Simulation summary

When KCNO [Pbcm] is calculated with SevenNet-0 (machine-learned potential), the volume per atom is 17.2 A^3/atom. When Ga6P4SbAs [C222] is calculated with GFN1-xTB (tight binding), the volume per atom is 23.7 A^3/atom. When GaB2P2Sb [P3m1] is calculated with GGA-PBEsol, the volume per atom is 16.4 A^3/atom. When ScBi3Sb2Te9 [P3m1] (+1% uniaxial strain along [11-20]) is calculated with SevenNet-l3i5+D3(BJ) (machine-learned potential), the volume per atom is 32.2 A^3/atom. When ordered Hf0.5Ti0.5O2 [P212121] is calculated with HSEsol, the volume per atom is 11.6 A^3/atom. When fluorite-type tin dioxide is calculated with DFT-LDA, the volume per atom is 11.0 A^3/atom. Measurements on SnO2 (P42/mnm) find a volume of 11.92 Å³/atom (diffraction). We ran HSE06 hybrid DFT on SrCo2SiGe [I4mm] (remark: doubtful: a missing or small moment may come from starting with too little spin, or none) and found that its volume per atom is 16.8 A^3/atom. When Hf2TiCrN4 [Imma] (Imma ordered phase, 62% dissimilar pairs) is calculated with r2SCAN meta-GGA, the volume per atom is 10.5 A^3/atom.